Calculated properties

LaCaNaF$_{6}$ (#143); r2SCAN+SOC; cell volume per atom 13.3 Å^3/atom
CuAu$_{3}$ (#194); MACE-MPA-0 (machine-learned potential); cell volume per atom 16.8 Å^3/atom [experiment: CuAu3 (Pm-3m): volume = 15.58 Å³/atom (diffraction)]
Nb8Te3S (I4mm); r2SCAN+D3(BJ); cell volume per atom 20.8 Å^3/atom
Ga$_{2}$In$_{2}$N$_{3}$As (#156); HSE03; cell volume per atom 16.1 Å^3/atom
Cs4H4TeSSe2 (Cm); r²SCAN; cell volume per atom 35.2 Å^3/atom
In2Ga3N5 (I-4m2); SevenNet-l3i5 (machine-learned potential); cell volume per atom 13.4 Å^3/atom
Bi$_{2}$S$_{3}$ (#167); SevenNet-0 (machine-learned potential); cell volume per atom 28.1 Å^3/atom [experiment: Bi2S3 (Pnma): volume = 25.36 Å³/atom (diffraction)]
In$_{6}$AsPS$_{4}$ (#12); r2SCAN+SOC; cell volume per atom 22.0 Å^3/atom
CdBr$_{3}$ (#5); GAM; cell volume per atom 38.3 Å^3/atom
ordered Zn$_{0.25}$Hg$_{0.75}$Se (#38); vdW-DF3-opt2; cell volume per atom 29.5 Å^3/atom
P (#38); rev-vdW-DF2; cell volume per atom 20.8 Å^3/atom [experiment: P (Cmce): volume = 19.03 Å³/atom (293 K, diffraction)]
NbHfSi$_{2}$C$_{4}$ (#156), -0.75% biaxial strain in the (0001) plane; MACE-MPA-0 (machine-learned potential); cell volume per atom 12.8 Å^3/atom
GeSi3 (Fmm2); GFN1-xTB (tight binding); cell volume per atom 23.7 Å^3/atom
NiHfSi$_{4}$ (#12); LDA; cell volume per atom 14.9 Å^3/atom
Sn$_{2}$TiZr$_{2}$Hf$_{3}$ (#69); HSE06; cell volume per atom 21.3 Å^3/atom
Zn$_{7}$MgS$_{2}$O$_{6}$ (#156); LDA; cell volume per atom 13.1 Å^3/atom
WSr$_{2}$CO$_{6}$ (#2); HSE06; cell volume per atom 12.0 Å^3/atom
zincblende Sn$_{0.5}$Ge$_{0.5}$; r²SCAN; cell volume per atom 28.8 Å^3/atom
Cd$_{2}$ZnPbSe$_{2}$Te$_{2}$ (#8); LDA; cell volume per atom 28.9 Å^3/atom
half-Heusler PdYSb; r²SCAN; cell volume per atom 23.7 Å^3/atom
MoSi2-type PdTi$_{2}$ (#139); HSE06; cell volume per atom 15.9 Å^3/atom [experiment: volume = 16.00 Å³/atom (diffraction)]
WSCl4 (P-1), at 0.5 GPa; rVV10; cell volume per atom 24.8 Å^3/atom [experiment: WSCl4 (P-1) at ambient pressure: volume = 26.27 Å³/atom (diffraction)]
ZnSiAsP (#24); r²SCAN; cell volume per atom 20.1 Å^3/atom
ZrCuAl2 (P4/mmm); SCAN; cell volume per atom 16.1 Å^3/atom